Computed values

compound  space group  case  method  remark  result  expt.
YWF6  Fm-3m  +1% biaxial strain in the (001) plane, other dimensions held  PBEsol  -  density of states within about 0.2 eV of the Fermi level 1.612 states/eV per atom; energy relative to the unstrained cell 2.465 meV/atom; mean in-plane stress, positive in tension 2.471 GPa  -
Ta<sub>2</sub>Pt<sub>2</sub>S<sub>6</sub>TeSe  Cm, monoclinic  -  HSE06  -  theoretical band gap 0.00 eV  -
Al<sub>4</sub>SiC<sub>4</sub>  P6<sub>3</sub>mc, hexagonal  +1% [0001] uniaxial strain  PBEsol  -  volume 11.3 Å³/atom  unstrained Al4SiC4 (P63mc): volume = 11.20 Å³/atom (298 K, diffraction)
potassium tellurate (K<sub>2</sub>TeO<sub>4</sub>)  I4/mmm, tetragonal  -  PBEsol  -  formation energy -1.49 eV/atom  -
La2Ir4GaPb3  P-4m2  -  HSE06  -  formation energy -0.39 eV/atom  -
SeO2  Cc  -  HSE06+D3  -  theoretical band gap 4.62 eV  -
MnGeSe4  C2/m  spins ferromagnetic  r²SCAN+rVV10  -  formation energy -0.44 eV/atom  -
NbCuAl  Imma  -  HSE06  -  formation energy -0.34 eV/atom  -
C<sub>4</sub>H<sub>9</sub>NO<sub>2</sub>S  P-1, triclinic  -  HSE06+D3  -  theoretical smallest direct gap 5.909 eV  -
Cd<sub>4</sub>SSe<sub>2</sub>Te  P4/mmm, tetragonal  -  HSE06  -  density of states within about 0.2 eV of the Fermi level 0.060 states/eV per atom  -
Na2GaBO4  I-4  -  PBEsol  -  hole mass (harmonic mean over directions) 2.686 m_e; shear modulus (Hill average) 48.88 GPa; Young's modulus (Hill average) 126.5 GPa; elastic constant C11 214.7 GPa; elastic constant C12 47.86 GPa  -
MnCo2Cu4Pt  Fmm2  -  PBEsol  -  volume 11.9 Å³/atom  -
Ba2RuFeSe6  Fm-3m  -  PBEsol  -  formation energy -0.75 eV/atom  -
C16H12N8Te2  P-1  -  r²SCAN+D3(BJ)-ATM  doubtful  mean electron effective mass 5.89 m_e  -
ScAuSe<sub>2</sub>  R-3m, rhombohedral  -  r²SCAN  -  density 7.601 g/cm³; mean distance to the nearest neighbour 2.771 Å; lattice constant a 3.985 Å; lattice constant c 19.05 Å; mean distance from the Se site to its 6 nearest neighbours 2.796 Å  -
HgScAu  P-62m, hexagonal  -  LDA  doubtful: it includes the strain energy of another functional's geometry  formation energy -0.65 eV/atom  -